| compound | space group | case | method | remark | result | observed |
|---|---|---|---|---|---|---|
| SnGeSi4 | Imm2 | - | r2SCAN | - | lattice constant a 3.997 Å; b 4.002 Å; c-axis length 17.03 Å; crystallographic density D_x 3.702 g/cm³; avg. NN distance r_NN 2.425 Å; shortest Si–neighbor distance in the first coordination shell 2.386 Å | - |
| Nb6CN5 | P-31m | - | r2SCAN | - | lattice constant a 5.181 Å; c-axis length 5.535 Å; crystallographic density D_x 8.251 g/cm³; avg. NN distance r_NN 2.209 Å | - |
| TiSiC2 | P3m1 | -2% uniaxial strain along [0001] | HSE06 | - | lattice constant a 3.246 Å; c-axis length 5.003 Å; crystallographic density D_x 3.637 g/cm³; avg. NN distance r_NN 1.906 Å; shortest Ti–neighbor distance in the first coordination shell 1.956 Å; maximum distance from Ti to its first-shell neighbors 2.092 Å | - |
| PdK2S2 | Cmc2_1 | - | r2SCAN | - | lattice constant a 3.625 Å; b 11.57 Å; c-axis length 11.88 Å; crystallographic density D_x 3.317 g/cm³; avg. NN distance r_NN 2.701 Å; avg. distance from Pd to its 4 NNs 2.383 Å | - |
| MnAlSn | Pnma | -1.6% biaxial strain in the (001) plane | HSE06 | - | lattice constant a 6.406 Å; b 3.177 Å; c-axis length 8.774 Å; crystallographic density D_x 7.463 g/cm³; avg. NN distance r_NN 2.580 Å; shortest Mn–neighbor distance in the first coordination shell 2.553 Å | - |
| Mg2SrP2 | P-3m1 | - | r2SCAN | - | lattice constant a 4.294 Å; c-axis length 7.256 Å; crystallographic density D_x 2.841 g/cm³; avg. NN distance r_NN 2.704 Å; shortest Mg–neighbor distance in the first coordination shell 2.594 Å; maximum distance from Mg to its first-shell neighbors 2.629 Å | - |
| MoW4Ta | P-1 | - | r2SCAN | - | lattice constant a 4.504 Å; b 5.278 Å; c-axis length 5.283 Å; crystallographic density D_x 17.36 g/cm³; avg. NN distance r_NN 2.744 Å; avg. distance from Ta to its 8 NNs 2.768 Å | - |
| TiSnO3 | P2_1/m | -1.2% biaxial strain parallel to (010) | r2SCAN+rVV10 | - | lattice constant a 6.077 Å; b 3.679 Å; c-axis length 6.620 Å; crystallographic density D_x 5.169 g/cm³; avg. NN distance r_NN 1.887 Å; shortest Sn–neighbor distance in the first coordination shell 2.100 Å | - |
| Sc2SSe2 | Immm | - | r2SCAN | - | lattice constant a 3.738 Å; b 5.403 Å; c-axis length 11.53 Å; crystallographic density D_x 3.994 g/cm³; avg. NN distance r_NN 2.633 Å | - |
| AlBP2 | P-4m2 | -0.5% uniaxial deformation along [110] | r2SCAN | - | lattice constant a 3.481 Å; c-axis length 5.216 Å; crystallographic density D_x 2.620 g/cm³; avg. NN distance r_NN 2.118 Å; shortest Al–neighbor distance in the first coordination shell 2.309 Å; maximum distance from Al to its first-shell neighbors 2.309 Å | - |
| L21 Co2MnGe | - | - | r2SCAN | - | lattice constant a 5.685 Å; crystallographic density D_x 8.872 g/cm³; avg. NN distance r_NN 2.462 Å; shortest Ge–neighbor distance in the first coordination shell 2.462 Å; maximum distance from Ge to its first-shell neighbors 2.462 Å | a = 5.75 Å (L2_1) |
| powellite (calcium molybdate) | - | - | r2SCAN | - | lattice constant a 5.226 Å; c-axis length 11.38 Å; crystallographic density D_x 4.274 g/cm³; avg. NN distance r_NN 1.888 Å; shortest Mo–neighbor distance in the first coordination shell 1.776 Å; maximum distance from Mo to its first-shell neighbors 1.776 Å | a = 5.23, c = 11.44 Å, density = 4.3 g/cm³ (powellite) |
| AuTa | P4/nmm | - | r2SCAN | - | lattice constant a 2.876 Å; c-axis length 8.510 Å; crystallographic density D_x 17.83 g/cm³; avg. NN distance r_NN 2.876 Å | - |
| Na2LaTlI6 | R3 | - | r2SCAN | - | lattice constant a 8.180 Å; c-axis length 22.48 Å; crystallographic density D_x 4.400 g/cm³; avg. NN distance r_NN 3.215 Å; shortest Na–neighbor distance in the first coordination shell 3.187 Å; maximum distance from Na to its first-shell neighbors 3.305 Å | - |
| LaBaTe2 | R-3m | +2% biaxial strain parallel to (0001) | r2SCAN | - | lattice constant a 4.823 Å; c-axis length 23.25 Å; crystallographic density D_x 5.652 g/cm³; avg. NN distance r_NN 3.349 Å; shortest La–neighbor distance in the first coordination shell 3.303 Å; maximum distance from La to its first-shell neighbors 3.303 Å | - |
| strontium hexafluorogermanate | R-3 | - | PBEsol | doubtful | lattice constant a 5.654 Å; c-axis length 14.57 Å | - |
| zinc telluride | P6_422 | +1.5% uniaxial deformation along [0001] | HSE06 | - | lattice constant a 4.293 Å; c-axis length 9.876 Å; crystallographic density D_x 6.098 g/cm³; avg. NN distance r_NN 2.705 Å; shortest Zn–neighbor distance in the first coordination shell 2.705 Å; maximum distance from Zn to its first-shell neighbors 2.705 Å | unstrained ZnTe (cubic, F-43m): density = 5.636 g/cm³ (single crystal, 298 K) |
| TiNi5 | Cmmm | -2% uniaxial strain along [001] | r2SCAN | - | lattice constant a 3.556 Å; b 10.65 Å; c-axis length 3.491 Å; crystallographic density D_x 8.572 g/cm³; avg. NN distance r_NN 2.470 Å; shortest Ni–neighbor distance in the first coordination shell 2.458 Å | - |
| GeSSe | Cc | - | r2SCAN | - | lattice constant a 8.224 Å; b 8.286 Å; c-axis length 6.094 Å; crystallographic density D_x 3.868 g/cm³; avg. NN distance r_NN 2.277 Å; lattice parameter β (conventional cell) 130.6 deg | GeSSe (α): density = 4 g/cm³ |
| Ga2InAsSb2 | P3m1 | -2.4% biaxial strain parallel to (0001) | r2SCAN | - | lattice constant a 4.229 Å; c-axis length 10.80 Å; crystallographic density D_x 5.684 g/cm³; avg. NN distance r_NN 2.598 Å; shortest As–neighbor distance in the first coordination shell 2.550 Å; maximum distance from As to its first-shell neighbors 2.633 Å | - |
| barium acetylide | C2/c | - | r2SCAN | - | lattice constant a 7.569 Å; b 4.781 Å; crystallographic density D_x 3.822 g/cm³; avg. NN distance r_NN 1.824 Å; avg. distance from Ba to its 8 NNs 3.068 Å | BaC2 (tetragonal, I4/mmm): density = 3.895 g/cm³ (X-ray) |
| Y6WO12 | R-3 | - | r2SCAN | - | lattice constant a 9.762 Å; c-axis length 9.324 Å; crystallographic density D_x 5.886 g/cm³; avg. NN distance r_NN 2.093 Å; avg. distance from Y to its 7 NNs 2.349 Å | a = 9.751, c = 9.332 Å (diffraction); Y6WO12 (Fm-3m): density = 6000 kg/m³ |
| AgPd2V | P4/mmm | - | r2SCAN | - | lattice constant a 2.776 Å; c-axis length 7.773 Å; crystallographic density D_x 10.30 g/cm³; avg. NN distance r_NN 2.675 Å | - |
| Cu5LaF8 | I-4m2 | - | HSE06 | doubtful: two programs disagree under PBEsol | lattice constant a 8.214 Å | - |